When ordered Mg0.5Zn0.5O (space group P3m1, trigonal) is calculated with DFT (PBEsol), the lattice constant a is 3.266 Å, the lattice constant c is 5.125 Å, the density is 4.269 g/cm³, the mean distance to the nearest neighbour is 1.972 Å, the shortest distance from Mg to its first shell of neighbours is 1.964 Å and the longest distance from Mg to its first shell of neighbours is 1.989 Å.
When CaAl2Si2-type BaMg2As2 (space group P-3m1, trigonal) is calculated with DFT (PBEsol), the volume is 26 Å³/atom.
When 1T-LiTiS2 is calculated with DFT (PBEsol), the phonon-limited resistivity at 300 K is 77 μΩ cm.
We ran DFT (PBEsol) on face-centered cubic Pb and found that its volume is 30 Å³/atom. As measured, Pb (Fm-3m) has a volume of 30.33 Å³/atom (diffraction).
We ran PET-OMAD-S (machine-learned potential) on Cd1 Se2 Te1 Zn2 (space group P3m1, trigonal) and found that its volume is 26 Å³/atom.
When ordered AgAl0.5Ga0.5Te2 (space group I-4, tetragonal) is calculated with DFT (PBEsol) (remark: doubtful), the static dielectric constant is 13.
We ran DFT (PBEsol) on cubic Li3Bi (space group Fm-3m) and found that its bulk modulus is 30 GPa.
We ran GW (G0W0 from PBE) on NaCl-type CaS ((111) biaxial strain, ε_∥ = +1.6%, ε_⊥ = 0) and found that its calculated band gap is 4.1 eV. Measurements on unstrained CaS (Fm-3m) find a band gap of 4.4 eV.
When cubic ZnSe is calculated with HSE06@PBE, the calculated band gap is 2.4 eV. Experiment gives ZnSe (F-43m) a band gap of 2.7 eV (bulk).
We ran DFT (PBEsol) on CaAl2S4 (space group I-4) (remark: without LO-TO splitting) and found that its highest zone-center phonon frequency is 464 cm-1.
When ordered ZnSe0.5S0.5 (space group P-4m2, tetragonal) is calculated with DFT (PBE), the calculated band gap is 1.5 eV.
When Al2PAs (space group P3m1) (-2.4% biaxial strain in the (11-20) plane) is calculated with PET-OMat-S+D3(BJ) (machine-learned potential), the mean lattice thermal conductivity at 300 K is 41.39 W/(m K), the lattice thermal conductivity across the c axis at 300 K is 45.58 W/(m K), the lattice thermal conductivity along the c axis at 300 K is 33.02 W/(m K) and the mean lattice thermal conductivity at 300 K with a single isotope of each element is 41.39 W/(m K).